compound  space group  lab value  method  B_0 [GPa]
orthorhombic iron boride (FeB2)  #59  -  DFT (r2SCAN)  278
orthorhombic aluminum fluoride (AlF3)  #63  AlF3 (R-3c): bulk modulus = 53.06 GPa (powder, 295 K, diamond-anvil X-ray diffraction)  DFT (r2SCAN)  50
cubic zinc aluminum sulfide (ZnAl2S4)  #227  -  r2SCAN+rVV10  97
triclinic iron tin fluoride (FeSnF6)  #2  -  r2SCAN+U  23